WC predicts that B19 TiAu (Pmma, orthorhombic) (remark: doubtful) has an average volume per atom of 16.5 Å3/atom. When TiAu (Pm-3m) is measured, the volume is 17.23 Å³/atom (diffraction).
PET-OMat-S (machine-learned potential) predicts that NbVRu3Ge2 (R3m) (2 + 2 superlattice) has an average volume per atom of 15.5 Å3/atom.
GGA-PBEsol gives Ag1 Cd1 Cu1 S4 Sn1 (I-4, tetragonal) a R(589 nm) of 21.34 %, a 589 nm refractive index of 2.437, an extinction coefficient κ (λ = 589 nm) of 0.762, a 193 nm refractive index of 2.083 and an extinction coefficient κ (λ = 193 nm) of 1.884.
GGA-PBEsol predicts that Al1 Ga1 Te2 (P4/mmm, tetragonal) (m/n superlattice, m = 1, n = 1) has a near-Fermi-level density of states (DOS, window half-width ≈ 0.4 eV) of 0.388 states/eV per atom, a Hill shear modulus of 25.73 GPa, a Young's modulus (Voigt–Reuss–Hill average) of 67.30 GPa, a Poisson's ratio ν_H in the Hill approximation of 0.308, a polycrystalline longitudinal sound velocity of 3.927 km s⁻¹ and a shear sound speed (polycrystalline) of 2.070 km s⁻¹.
PET-OMat-S (machine-learned potential) gives Al2 As1 Ga1 In1 P1 Sb2 (P1, triclinic) (m/n superlattice, m = 2, n = 2) a formation enthalpy of -0.25 eV per atom.
r²SCAN predicts that Ta2AsP (Cm) has an average volume per atom of 16.6 Å3/atom.
r²SCAN gives Au1 La2 Li1 O2 S1 Te1 (Pmm2, orthorhombic) (m/n superlattice, m = 1, n = 1) an average volume per atom of 19.9 Å3/atom.
SCAN predicts that Pd1 Pt1 Te2 (P-3m1, trigonal) (m/n superlattice, m = 1, n = 1) has a near-Fermi-level density of states (DOS, window half-width ≈ 0.4 eV) of 0.476 states/eV per atom.
DFT-LDA predicts that Nb1 S4 Ta1 (R3m, rhombohedral) (m/n superlattice, m = 2, n = 2) has an average volume per atom of 17.8 Å3/atom.
PBEsol+DMFT gives Au1 Hf1 Ni1 Si2 (I-4m2, tetragonal) a calculated energy gap of 0.00 eV.
r²SCAN+D3(BJ) predicts that Zr4TeSSe6 (Pm) has an average volume per atom of 26.4 Å3/atom.
GGA-PBEsol predicts that Ba1 Ge2 Pd1 Ru1 (I-4m2, tetragonal) has a formation enthalpy of -0.59 eV per atom.
MS2 gives Cr2 Se1 Zr1 (Cmcm, orthorhombic) (remark: not the ground state; doubtful: it includes the strain energy of another functional's geometry) a formation enthalpy of -0.06 eV per atom.
r²SCAN predicts that Sn3Pb3S2Te4 (Pm) has an average volume per atom of 31.5 Å3/atom.
HSE06+D3 predicts that LuTaS4 (P2/m) has an average distance d_avg from Lu to the 6 nearest atoms of 2.645 Å.
r²SCAN+rVV10 predicts that Hf2 Si2 Ta1 W1 (Pmn2_1, orthorhombic) (m/n superlattice, m = 2, n = 2) has an average volume per atom of 16.8 Å3/atom.
mBJ predicts that Cu1 P1 Rb2 (Cmcm, orthorhombic) has a calculated energy gap of 1.80 eV.
HSE gives Ni1 Ti2 (I4/mmm, tetragonal) an average volume per atom of 14.4 Å3/atom. As measured, Ni1 Ti2 (Fd-3m) has a volume of 14.94 Å³/atom (diffraction).
GGA-PBEsol gives Au1 Cu1 Ga2 Ta8 (P42_12, tetragonal) (m/n superlattice, m = 2, n = 2) an average volume per atom of 16.7 Å3/atom.
r²SCAN+rVV10 gives BaCaZrPbO6 (Cm) (1 + 1 superlattice) (remark: doubtful: it includes the strain energy of another functional's geometry) a formation enthalpy of -2.84 eV per atom.
HSE03 gives Cd2 Mg2 S4 Se1 Te1 Zn2 (Cm, monoclinic) (m/n superlattice, m = 1, n = 1) a calculated energy gap of 1.58 eV.
r²SCAN predicts that Bi2 Nb1 O8 Ta1 (P-1, triclinic) (m/n superlattice, m = 2, n = 2) has a formation enthalpy of -2.38 eV per atom.
r²SCAN predicts that Co4 Ir2 Mo1 Nb1 (Pm, monoclinic) (m/n superlattice, m = 1, n = 1) has a calculated energy gap of 0.00 eV.
GGA-PBEsol predicts that Si1 Ta2 (I4/mcm, tetragonal) has a near-Fermi-level density of states (DOS, window half-width ≈ 0.4 eV) of 0.594 states/eV per atom.